Calculated properties

At the r2SCAN+rVV10 level, Ge4Te3Se [#160] shows an energy of formation of -0.07 eV/atom.
At the r²SCAN level, Zr2Sm2O7 [#227] shows an energy of formation of -3.77 eV/atom. Experiment gives it a formation enthalpy of -4130 kJ/mol (298 K).
At the r²SCAN level, RuCo2VTaTiCaSb4 [#160] shows an energy of formation of -0.54 eV/atom.
According to r2SCAN+U, Ni2Ge3O8 [C2/m] has an energy of formation of -1.66 eV/atom.
At the r2SCAN+U level, VAl3O6 [#146] shows an energy of formation of -3.15 eV/atom.
According to r²SCAN, Rb4SnO4 [P-43n] has an energy of formation of -1.60 eV/atom.
At the r²SCAN level, Sn2CuCoHf2 [#112] shows an energy of formation of -0.44 eV/atom.
At the HSE level, Cd3SrO4 [#65] shows an energy of formation of -1.45 eV/atom.
At the GGA-PBEsol level, AlGaFe4Ta2 [#123] shows an energy of formation of -0.42 eV/atom.
According to r²SCAN, Fe2ErGe2C [#123] has an energy of formation of -0.22 eV/atom.
According to r²SCAN, Co3Be4B2 [P-62m] has an energy of formation of -0.16 eV/atom.
According to r²SCAN, Dy8CP6 [#225] has an energy of formation of -1.57 eV/atom.
At the r2SCAN+rVV10 level, CuS2C2N2 [#2] shows an energy of formation of 0.23 eV/atom.
At the r2SCAN+U level, VOCl [#87] shows an energy of formation of -2.04 eV/atom. In experiments on VOCl (Pmmn), the formation enthalpy is -138.4 kcal/mol (298 K).
According to r²SCAN, Ni4TiH [#65] has an energy of formation of -0.30 eV/atom.
At the r²SCAN level, CuCs2SbSe4 [#70] shows an energy of formation of -0.76 eV/atom.
According to r²SCAN, Sc4N3 [#166] has an energy of formation of -1.87 eV/atom.
According to r2SCANh, Bi2Al8GaInSb8 [#156] has an energy of formation of -0.24 eV/atom.
According to r²SCAN, NbBa2Li3N4 [#15] has an energy of formation of -0.99 eV/atom.
According to r²SCAN, Cu2Co2Hf3Sb4 [#35] has an energy of formation of -0.41 eV/atom.
At the GGA-PBEsol level, Au3Pd2 [#12] shows an energy of formation of -0.10 eV/atom.
At the r²SCAN level, Tc2Cr3C4 [#160] shows an energy of formation of 0.06 eV/atom.
At the HSE level, Ba2BiO6As [#36] shows an energy of formation of -2.10 eV/atom.
At the r2SCAN+rVV10 level, SnHg2Ag3CsAs4Se12 [#5] shows an energy of formation of -0.31 eV/atom.
At the r²SCAN level, WRh [P4/mmm] shows an energy of formation of -0.16 eV/atom.
According to r2SCAN+rVV10, Ta2AcO6 [#65] has an energy of formation of -3.33 eV/atom.
According to r2SCAN+U, VCaO3 [#2] has an energy of formation of -2.88 eV/atom.
According to HSE, YTiRuO6 [C2/m] has an energy of formation of -2.50 eV/atom.
According to r²SCAN, HgGe5Si2As2 [I-4m2] has an energy of formation of 0.03 eV/atom.
According to r2SCAN+rVV10, RhO2 [#87] has an energy of formation of -0.88 eV/atom. As measured, RhO2 (P42/mnm) has a formation enthalpy of -245 kJ/mol, or -0.846 eV per atom (extrapolated from measurements at 850 to 1,050 K, at 298 K, from a solid-state electrochemical cell's emf).
According to r2SCANh, Ta7ZrHgAg7O24 [#146] has an energy of formation of -2.26 eV/atom.
At the r²SCAN level, MoTa4TiAs6 [#187] shows an energy of formation of -0.61 eV/atom.